Computed values

* Sr3W2O9 [C2/c], interstitial Br: the study of a defect (r2SCAN, against HSE06's band edges) ΔEf of the defect at midgap under optimal growth conditions for its formation 4.83 eV, interstitial formation energy at mid-gap (elemental reference) 3.75 eV
* Cs-Au-Zn compound Cs2AuZn2 [P3m1]: rev-vdW-DF2 calculated density 4.93 g/cm³, energy relative to competing phases 25 meV atom⁻¹, DOS at EF 0.56 per eV per atom
* silver cadmium aluminum oxide (AgCd2AlO4) [I-42m]: r2SCANh net spin moment 0.0 μ_B/atom
* tantalum iron silicide (TaFeSi2) [Immm], neutral vacancy on the Ta sublattice, Ta-rich: DFT (r2SCAN) formation energy 2.3 eV
* titanium nitride (Ti8N5) [P-4m2]: r2SCAN+rVV10 calculated density 5.05 g/cm³, energy relative to competing phases 45 meV atom⁻¹, crystal binding energy relative to isolated atoms 6.51 eV/atom, DOS at EF 0.49 per eV per atom
* Sr-Pd-Sn compound Sr3Pd3Sn [Cmcm]: r2SCAN+rVV10 bulk modulus 54 GPa
* AgCd2InSe4 [I-42m], temperature: 300: hybrid DFT (HSE06) HSE06 lattice thermal conductivity κ_lat in the c direction at room temperature from the phonon Boltzmann equation 3.11 W/mK
* zirconium copper silicide (ZrCu3Si2) [C2/m], (311) face: DFT (r2SCAN) r²SCAN adsorption energy of F -1.477 eV
* uranium iron silicide (UFe2Si2) [I4/mmm], NM calculation: DFT (r2SCAN) ΔHf -0.3 eV/atom
* MgGeAs2 [I-42d], (110) surface: HSE06, as a correction to r2SCAN+rVV10 IP (HSE06, most stable facet) 5.35 eV, electron affinity (EA) from the HSE06 hybrid functional 3.57 eV
* lithium platinum boride (Li2Pt3B) [P4332], (111) face, slab: large: RPBE adsorption energy of atomic hydrogen at the GGA-RPBE level -0.96 eV, adsorption energy of atomic sulfur at the GGA-RPBE level -2.118 eV, DFT-RPBE ΔΔE_ads(H − S) 1.16 eV
* La7BiTa8O8N16 [Fmm2]: hybrid DFT (HSE06) net spin moment 0.0 μ_B/atom
* MnNiAl2 [P4/mmm]: DFT (r2SCAN) mean atomic volume 13 Å^3/atom
* tantalum gallium nitride (Ta3GaN) [Cmcm], (130) face: the study of adsorption in HSE06+D4 (starting from r2SCAN's structures) E_ads(H) from HSE06+D4 -0.97 eV, ΔE_ads(OH) at the HSE06-D4 level -1.29 eV, HSE06+D4 adsorption energy difference ΔE_H* − ΔE_OH* 0.32 eV
* HfTaRe2 [Fm-3m], (110) surface: the study of adsorption in BEEF-vdW (on RPBE's structures) BEEF-vdW ensemble uncertainty in the H adsorption energy 0.05 eV
* ZnAg2SiO4 [Pc], (010) face: DFT (r2SCAN) ionisation energy 5.7 eV
* CuZrSiAs [P4/nmm], (113) face: DFT (r2SCAN) specific surface energy 1.5 J/m^2
* U-Rh-Ga compound URhGa [P-62m], (11-20) face: DFT (r2SCAN) specific surface energy 1.5 J/m^2
* Cu2AgAsS4 [I-42m]: DD-r2SCANH with spin-orbit coupling DD-r2SCANH minimum direct gap minus fundamental gap 0.00 eV
* CrVO4-type indium phosphate: hybrid DFT (HSE06) net spin moment 0.0 μ_B/atom
* Zr-Rh compound Zr3Rh [I-42m], NM calculation: DFT (r2SCAN) rigidity modulus 14.4 GPa, modulus of elasticity in tension 41.5 GPa
* Y-Pd-Pb compound YPdPb [P-62m]: DFT (r2SCAN) ΔHf -0.8 eV/atom
* cesium hexahydroperoxostannate [P-3]: r2SCAN+rVV10 calculated bandgap energy 3.5 eV
* mercury cadmium telluride (HgCd4Te5) [I-4]: hybrid DFT (HSE06) calculated smallest valence-to-conduction band separation at the same k-point 1.17 eV, bandgap calculated with spin–orbit coupling (SOC) 0.87 eV [measured: HgCd4Te5 (alloy, F-43m): band gap = 1.05 eV (300 K, optical transmission)]